## Nb5GaB2 (I4/mcm)
r2SCAN results
modulus of rigidity: 135 GPa
Young's modulus of elasticity: 333 GPa

## TlPt2Se3 (P-3m1)
AMSET without the carriers' screening of phonons (r2SCAN's bands fitted to HSE06's, with spin-orbit coupling) results
S (AMSET, n_e = 10¹⁹ cm⁻³, T = 900 K): -328 μV K⁻¹
1/τ_POP (electrons, pure crystal, 900 K): 41.8 per ps
relative contribution of polar optical phonons to electron scattering in the pure crystal at 900 K: 83 %
AMSET n-type conductivity at 900 K for n = 10¹⁹ cm⁻³: 159 S/cm

## Ag2In2SeS3 (C2)
strained cells' stresses (r2SCAN+rVV10) results
longitudinal modulus M passed to AMSET: 76 GPa

## TiNiSb (F-43m)
r2SCAN results
magnetic moment: 0.00 μB per atom

## GaCrO3 (C2/c)
r2SCAN results
max. atomic moment: 2.42 μB
magnetization: 0.00 T
energy change from FM to the most stable non-FM ordering: -11 meV per magnetic atom

## Cs2SiSe4 (C2/m)
r2SCAN+rVV10 results
heat of formation: -1.05 eV atom⁻¹

## Mn2InCr3Se8 (R-3m)
PBEsol results
crystal density: 5.65 g/cm^3
formation energy with respect to competing phases: 59 meV/atom

## BaIn2P2 (P21/m)
Boltzmann equation in r2SCAN results
ratio of coherence conductivity κ_c to total lattice thermal conductivity κ_L at 300 K (BTE with the r2SCAN functional): 4.55 %
lattice thermal conductivity anisotropy κ_max/κ_min at 300 K (r2SCAN): 2.97
r2SCAN phonon thermal conductivity κ_ph in the direction of poorest heat conduction at 300 K: 1.49 W/(m·K)
mean phonon Γ/ω (r2SCAN, 300 K): 1.1 %
average lattice thermal conductivity at 300 K from the Boltzmann transport equation with r2SCAN: 2.80 W/(m·K)

## MgSnO3 (Pnma), (101) surface
r2SCAN results
E_surf: 1.63 J m-2

## Zr4NbC4 (I4/m)
r2SCAN results
cell volume per atom: 14.1 Å³/atom

## ThSc2Co9 (R-3m), (11-20) face
r2SCAN results
E_surf: 2.03 J m-2

## VNiAs (Pnma)
r2SCAN+rVV10 results
cell volume per atom: 13.1 Å³/atom

## BaAg4Se3 (Cmcm)
perturbation theory (r2SCAN) results
electronic contribution to the dielectric constant as entered in AMSET: 9.7

## AuPb3 (I-42m)
PBEsol results
cell volume per atom: 26.5 Å³/atom
measured: volume 26.27 Å³/atom (diffraction)

## shcherbinaite (vanadia)
r2SCAN+rVV10 results
modulus of rigidity: 40 GPa
Young's modulus of elasticity: 102 GPa

## ordered ZnGe0.5Si0.5N2 (Pmn2_1)
HSE06 results
lattice thermal conductivity along the a axis at 300 K from the Boltzmann transport equation with HSE06: 61.07 W/(m·K)
κ_L along b at 300 K (BTE, HSE06): 50.62 W/(m·K)
HSE06 lattice thermal conductivity κ_lat in the c direction at 300 K from the phonon Boltzmann equation: 63.60 W/(m·K)
Λ_50 at 300 K (phonon BTE, HSE06): 525.5 nm
Tr(κ_L)/3 of the isotope-pure crystal at 300 K from the phonon Boltzmann equation with HSE06: 63.38 W/(m·K)
HSE06-BTE ratio of four-phonon to total scattering for heat-conducting modes at T = 300 K: 3.2 %

## PbGe2O6 (P-31m)
r2SCAN, from the elastic constants results
compressional wave speed in the polycrystal: 6.46 km s⁻¹
shear-wave speed in the polycrystal: 3.58 km s⁻¹
Debye temperature θ_D calculated from elastic constants: 535 K

## Lu2ZrO5 (Cmcm)
Boltzmann equation in r2SCAN results
ratio of coherence conductivity κ_c to total lattice thermal conductivity κ_L at 300 K (BTE with the r2SCAN functional): 2.38 %
lattice thermal conductivity anisotropy ratio κ_max/κ_min at 300 K (BTE, r2SCAN): 1.58
minimum over directions of the lattice thermal conductivity κ_l at 300 K from r2SCAN Boltzmann transport: 8.70 W/(m·K)
mean phonon Γ/ω (r2SCAN, 300 K): 1.7 %
average lattice thermal conductivity at 300 K from the Boltzmann transport equation with r2SCAN: 11.74 W/(m·K)

## NbMnCo4 (F-43m)
r2SCAN results
heat of formation: -0.13 eV atom⁻¹

## Ac4Ir6O19 (I23)
r2SCAN results
crystal density: 10.11 g/cm^3
formation energy with respect to competing phases: -15 meV/atom
cohesive energy: 5.75 eV atom⁻¹

## HfTiCu (P4/nmm)
r2SCAN results
cell volume per atom: 16.8 Å³/atom

## Zn3BeSe4 (P-43m)
G0W0 with spin-orbit coupling results
calculated band gap: 3.27 eV

## Sc5GaS4 (I4/m), (310) surface
r2SCAN results
E_surf: 0.73 J m-2

## BaCu2O2 (I4_1/amd)
HSEsol results
magnetic moment: 0.00 μB per atom